BaRh(BO3)2 in R-3; r2SCAN meta-GGA; rate of change of the band gap with pressure -12.1 meV/GPa; calculated band-gap deformation potential dE_g/d ln V 1.28 eV; calculated volume deformation potential of the minimum direct band gap 0.82 eV; volume dependence of the magnetic moment, ∂ln m/∂ln V 0.31; bulk modulus of elasticity 106 GPa
RuO2F in Pnna; r2SCAN meta-GGA; rate of change of the band gap with pressure -30.0 meV/GPa; calculated band-gap deformation potential dE_g/d ln V 1.19 eV; calculated volume deformation potential of the minimum direct band gap 1.52 eV; volume dependence of the magnetic moment, ∂ln m/∂ln V 0.05; bulk modulus of elasticity 39.5 GPa
C8H8N2Br2 in C2/m; r²SCAN+rVV10; rate of change of the band gap with pressure -33.5 meV/GPa; calculated band-gap deformation potential dE_g/d ln V 0.37 eV; calculated volume deformation potential of the minimum direct band gap 0.37 eV; bulk modulus of elasticity 11.1 GPa
gillespite-type CaCrSi4O10; r²SCAN+U; rate of change of the band gap with pressure -14.5 meV/GPa; calculated band-gap deformation potential dE_g/d ln V 1.48 eV; calculated volume deformation potential of the minimum direct band gap 1.49 eV; volume dependence of the magnetic moment, ∂ln m/∂ln V 0.05; bulk modulus of elasticity 102 GPa
MgCrO(PO4) in C2/c; r²SCAN+U; rate of change of the band gap with pressure 23.2 meV/GPa; calculated band-gap deformation potential dE_g/d ln V -3.16 eV; calculated volume deformation potential of the minimum direct band gap -3.35 eV; volume dependence of the magnetic moment, ∂ln m/∂ln V 0.15; bulk modulus of elasticity 136 GPa
Y2Ag2TeSe3 in Cm; r²SCAN+rVV10; rate of change of the band gap with pressure -16.4 meV/GPa; calculated band-gap deformation potential dE_g/d ln V 0.94 eV; calculated volume deformation potential of the minimum direct band gap 0.94 eV; bulk modulus of elasticity 57.5 GPa
CsB3H8 (cesium octahydrotriborate) in Cmcm; r2SCAN meta-GGA; rate of change of the band gap with pressure -37.8 meV/GPa; calculated band-gap deformation potential dE_g/d ln V 0.41 eV; calculated volume deformation potential of the minimum direct band gap 0.69 eV; bulk modulus of elasticity 11.0 GPa
CsCa(N3)3·H2O in P-1; r2SCAN meta-GGA; rate of change of the band gap with pressure -25.8 meV/GPa; calculated band-gap deformation potential dE_g/d ln V 0.42 eV; calculated volume deformation potential of the minimum direct band gap 0.32 eV; bulk modulus of elasticity 16.2 GPa
Ba2ZnSe2F2 in P-4m2; r2SCAN meta-GGA; rate of change of the band gap with pressure 39.8 meV/GPa; calculated band-gap deformation potential dE_g/d ln V -2.07 eV; calculated volume deformation potential of the minimum direct band gap -2.07 eV; bulk modulus of elasticity 52.0 GPa
lead gallium bromide PbGa2Br8 in C2/m; r²SCAN+rVV10; rate of change of the band gap with pressure -275 meV/GPa; calculated band-gap deformation potential dE_g/d ln V 2.40 eV; calculated volume deformation potential of the minimum direct band gap 1.95 eV; bulk modulus of elasticity 8.7 GPa
6H-perovskite Ba3NiRu2O9; r²SCAN+U; rate of change of the band gap with pressure -4.4 meV/GPa; calculated band-gap deformation potential dE_g/d ln V 0.53 eV; calculated volume deformation potential of the minimum direct band gap 0.67 eV; volume dependence of the magnetic moment, ∂ln m/∂ln V 0.21; bulk modulus of elasticity 122 GPa
Li2TlPSe4 in I-42m; r²SCAN+rVV10; rate of change of the band gap with pressure -6.5 meV/GPa; calculated band-gap deformation potential dE_g/d ln V 0.19 eV; calculated volume deformation potential of the minimum direct band gap 0.96 eV; bulk modulus of elasticity 28.7 GPa
thallium indium iodide Tl2In3I5 in C2/m; r²SCAN+rVV10; rate of change of the band gap with pressure -240 meV/GPa; calculated band-gap deformation potential dE_g/d ln V 4.29 eV; calculated volume deformation potential of the minimum direct band gap 4.29 eV; bulk modulus of elasticity 17.9 GPa
laurionite (lead hydroxychloride); r2SCAN meta-GGA; rate of change of the band gap with pressure -14.4 meV/GPa; calculated band-gap deformation potential dE_g/d ln V 0.48 eV; calculated volume deformation potential of the minimum direct band gap -0.15 eV; bulk modulus of elasticity 33.2 GPa
Ag2IF·H2O in P2_1; r²SCAN+rVV10; rate of change of the band gap with pressure -57.5 meV/GPa; calculated band-gap deformation potential dE_g/d ln V 1.91 eV; calculated volume deformation potential of the minimum direct band gap 1.91 eV; bulk modulus of elasticity 33.3 GPa
thallium scandium chloride TlScCl4 in P2/c; r²SCAN+rVV10; rate of change of the band gap with pressure -109 meV/GPa; calculated band-gap deformation potential dE_g/d ln V 1.86 eV; calculated volume deformation potential of the minimum direct band gap 0.74 eV; bulk modulus of elasticity 17.0 GPa
barium chromium fluoride BaCrF4 in I4/mcm; r²SCAN+U; rate of change of the band gap with pressure 11.4 meV/GPa; calculated band-gap deformation potential dE_g/d ln V -0.68 eV; calculated volume deformation potential of the minimum direct band gap 0.06 eV; volume dependence of the magnetic moment, ∂ln m/∂ln V 0.03; bulk modulus of elasticity 59.7 GPa
Ga2Te2Se in Cc; r²SCAN+rVV10; rate of change of the band gap with pressure 18.0 meV/GPa; calculated band-gap deformation potential dE_g/d ln V -0.51 eV; calculated volume deformation potential of the minimum direct band gap -0.39 eV; bulk modulus of elasticity 28.2 GPa [experiment: Ga2Te2Se (defect zincblende, semi-periodic 2D vacancy structures, F-43m): bulk modulus = 40.5 GPa (powder, 300 K, high-pressure X-ray diffraction in diamond anvil cell)]
C5H4CoNO3P in P2_1/c; r²SCAN+rVV10; rate of change of the band gap with pressure -29.3 meV/GPa; calculated band-gap deformation potential dE_g/d ln V 0.69 eV; calculated volume deformation potential of the minimum direct band gap 0.11 eV; volume dependence of the magnetic moment, ∂ln m/∂ln V 0.05; bulk modulus of elasticity 23.5 GPa
barium manganese platinum oxide BaMnPtO6 in P312; r2SCAN meta-GGA; rate of change of the band gap with pressure -4.5 meV/GPa; calculated band-gap deformation potential dE_g/d ln V 0.42 eV; calculated volume deformation potential of the minimum direct band gap 0.03 eV; volume dependence of the magnetic moment, ∂ln m/∂ln V 0.52; bulk modulus of elasticity 93.7 GPa
barium gadolinium platinum oxide BaGd2PtO5 in P4/mbm; r2SCAN meta-GGA; rate of change of the band gap with pressure 5.2 meV/GPa; calculated band-gap deformation potential dE_g/d ln V -0.74 eV; calculated volume deformation potential of the minimum direct band gap -1.22 eV; volume dependence of the magnetic moment, ∂ln m/∂ln V 0.02; bulk modulus of elasticity 144 GPa
CsFeI4 in P21/c; r²SCAN+U+rVV10; rate of change of the band gap with pressure -81.4 meV/GPa; calculated band-gap deformation potential dE_g/d ln V 0.87 eV; calculated volume deformation potential of the minimum direct band gap 0.84 eV; volume dependence of the magnetic moment, ∂ln m/∂ln V 0.08; bulk modulus of elasticity 10.7 GPa
SrAgScSe2S in Cmcm; r2SCAN meta-GGA; rate of change of the band gap with pressure -29.1 meV/GPa; calculated band-gap deformation potential dE_g/d ln V 1.64 eV; calculated volume deformation potential of the minimum direct band gap 1.10 eV; bulk modulus of elasticity 56.4 GPa
C10H12N2O4S in P-1; r²SCAN+rVV10; rate of change of the band gap with pressure -125 meV/GPa; calculated band-gap deformation potential dE_g/d ln V 1.59 eV; calculated volume deformation potential of the minimum direct band gap 1.18 eV; bulk modulus of elasticity 12.7 GPa
Ba2MnO4 in Pnma; r²SCAN+U; rate of change of the band gap with pressure 2.8 meV/GPa; calculated band-gap deformation potential dE_g/d ln V -0.19 eV; calculated volume deformation potential of the minimum direct band gap -0.19 eV; volume dependence of the magnetic moment, ∂ln m/∂ln V 0.13; bulk modulus of elasticity 68.6 GPa
copper cadmium gallium selenide CuCd2GaSe4 in I-42m; r²SCAN+rVV10; rate of change of the band gap with pressure 59.2 meV/GPa; calculated band-gap deformation potential dE_g/d ln V -3.66 eV; calculated volume deformation potential of the minimum direct band gap -3.66 eV; bulk modulus of elasticity 61.9 GPa
calcium iron oxide Ca4Fe9O17 in P1; r²SCAN+U; rate of change of the band gap with pressure -45.1 meV/GPa; calculated band-gap deformation potential dE_g/d ln V 6.56 eV; calculated volume deformation potential of the minimum direct band gap 5.82 eV; volume dependence of the magnetic moment, ∂ln m/∂ln V 0.08; bulk modulus of elasticity 145 GPa
C9H6FNO3S in P-1; r²SCAN+rVV10; rate of change of the band gap with pressure -100 meV/GPa; calculated band-gap deformation potential dE_g/d ln V 1.27 eV; calculated volume deformation potential of the minimum direct band gap 1.27 eV; bulk modulus of elasticity 12.7 GPa
Co(N2H5)2(SO4)2 in P-1; r²SCAN+U+rVV10; rate of change of the band gap with pressure -39.2 meV/GPa; calculated band-gap deformation potential dE_g/d ln V 1.77 eV; calculated volume deformation potential of the minimum direct band gap 1.76 eV; volume dependence of the magnetic moment, ∂ln m/∂ln V 0.00; bulk modulus of elasticity 45.1 GPa
NaSO2 in P2/c; r2SCAN meta-GGA; rate of change of the band gap with pressure 24.8 meV/GPa; calculated band-gap deformation potential dE_g/d ln V -0.56 eV; calculated volume deformation potential of the minimum direct band gap -0.52 eV; bulk modulus of elasticity 22.4 GPa
thallium tin oxide Tl2SnO3 in Pnma; r2SCAN meta-GGA; rate of change of the band gap with pressure 12.5 meV/GPa; calculated band-gap deformation potential dE_g/d ln V -0.50 eV; calculated volume deformation potential of the minimum direct band gap 1.41 eV; bulk modulus of elasticity 40.1 GPa
γ′-gallium selenide in R-3m; r²SCAN+rVV10; rate of change of the band gap with pressure -25.1 meV/GPa; calculated band-gap deformation potential dE_g/d ln V 0.69 eV; calculated volume deformation potential of the minimum direct band gap 0.69 eV; bulk modulus of elasticity 27.3 GPa [experiment: GaSe (P-6m2): bulk modulus = 35.5 GPa (synchrotron X-ray diffraction in a diamond anvil cell); GaSe (phase not stated): pressure slope of the gap = -65 meV/GPa (indirect, optical absorption threshold)]